Task: estimate the GGA-PBEsol result for PtNiGeSi(010) surface [#31] (10.8 Å slab).
Answer: computed VBM–CBM gap 0.00 eV

Q: What does HSE06@PBE give for CdZn2S2Se [#22]?
A: The computed VBM–CBM gap is 2.18 eV.

In the lab, MoSe2 (3-layer polytype, R3m) shows an optical gap of 1.4 eV (nanostructure, 2 layers, 4 K, photoluminescence).
Q: What does HSE06@PBE give for a sheet of 3R-MoSe2 [R3m] (1 layer)?
A: The computed VBM–CBM gap is 2.10 eV.

When bulk RbF (NaCl structure, Fm-3m) is measured, the band gap is 10.3 eV.
Task: estimate the LAK result for RbF(001) surface [#225] (8.2 Å slab).
Answer: computed VBM–CBM gap 5.74 eV